Simulation summary

ZnAc$_{2}$O$_{4}$ (I4/mmm) | HSE06 | V/N 14.8 Å³ per atom
NaLa5Ti5O18 (R3) | r²SCAN | V/N 12.1 Å³ per atom
Mg$_{2}$NaRbF$_{6}$ (Cmc2$_{1}$) | r²SCAN | V/N 12.6 Å³ per atom
Na$_{3}$As (sodium arsenide) (Fm$\bar{3}$m) | r2SCAN+rVV10 | V/N 21.9 Å³ per atom; vs lab value: Na3As (P63/mmc): volume 25.17 Å³/atom (diffraction)
Rb3YF6 (I4/mmm) | HSE06 | V/N 24.4 Å³ per atom
ordered SnTe$_{0.5}$Se$_{1.5}$ (P$\bar{3}$m1) | r2SCAN+rVV10 | V/N 28.0 Å³ per atom
Hg(IO3)2 (P3) | PBEsol | V/N 15.6 Å³ per atom; vs lab value: Hg(IO3)2 (P21): volume 15.72 Å³/atom (diffraction)
BiCl (bismuth monochloride) (C2/m) | r2SCAN+D4 | V/N 31.8 Å³ per atom
LiSiHF$_{6}$ (C2/c) | r2SCAN+rVV10 | V/N 11.6 Å³ per atom
TaI$_{2}$ClF$_{6}$ (C2/c) | r²SCAN | V/N 23.6 Å³ per atom
Mg2IrH3 (Fmm2) | r²SCAN | V/N 11.2 Å³ per atom
ScSiS (P4/nmm) | r²SCAN | V/N 17.3 Å³ per atom
Pd$_{2}$CaAs$_{2}$ (I4/mmm) | r2SCAN+rVV10 | V/N 18.7 Å³ per atom
LaSeBr (Pnma) | r2SCAN+rVV10 | V/N 28.2 Å³ per atom
ordered Zr$_{0.5}$Ti$_{1.5}$As (I4mm) | PBEsol | V/N 16.4 Å³ per atom
ZrSiSe (zirconium silicon selenide) (P4/nmm) | r²SCAN | V/N 18.8 Å³ per atom; vs lab value: volume 18.30 Å³/atom (diffraction)
NiZrAs (Pnma) | r²SCAN | V/N 15.3 Å³ per atom
CeSrKSbO$_{6}$ (F$\bar{4}$3m) | r2SCAN+rVV10 | V/N 14.6 Å³ per atom
Ti9In3H2 (R3m) | r²SCAN | V/N 15.5 Å³ per atom
ordered Hf$_{0.5}$Ti$_{0.5}$O$_{2}$ (P2/c) | r²SCAN | V/N 10.5 Å³ per atom
NiZnO$_{2}$ (Fd$\bar{3}$m) | r2SCAN+U | V/N 9.4 Å³ per atom
NaBeP (P4/nmm) | HSE06 | V/N 15.7 Å³ per atom
RbIF$_{2}$ (Pnnm) | r2SCAN+rVV10 | V/N 25.3 Å³ per atom
Sn$_{4}$PbBa (P6/mmm) | r²SCAN | V/N 31.1 Å³ per atom
Li$_{3}$SbSe$_{3}$ (P2$_{1}$3) | r2SCAN+rVV10 | V/N 21.2 Å³ per atom
Nb$_{2}$SrS$_{4}$ (Imm2) | r²SCAN | V/N 21.3 Å³ per atom
rock-salt HgTe (Fm-3m) | r2SCAN+rVV10 | V/N 27.6 Å³ per atom; vs lab value: HgTe (F-43m): volume 33.50 Å³/atom (diffraction)
AsP (C2/m) | r2SCAN+rVV10 | V/N 21.6 Å³ per atom
PtCo$_{2}$CaO$_{6}$ (Cmmm) | r²SCAN | V/N 10.2 Å³ per atom
Zn$_{3}$O$_{2}$Se (Cmc2$_{1}$) | HSE06 | V/N 14.8 Å³ per atom
thallium fluoride-II | rev-vdW-DF2 | V/N 21.9 Å³ per atom; vs lab value: volume 21.68 Å³/atom (diffraction)
NiBa$_{2}$H$_{6}$ (Fm$\bar{3}$m) | LDA | V/N 12.6 Å³ per atom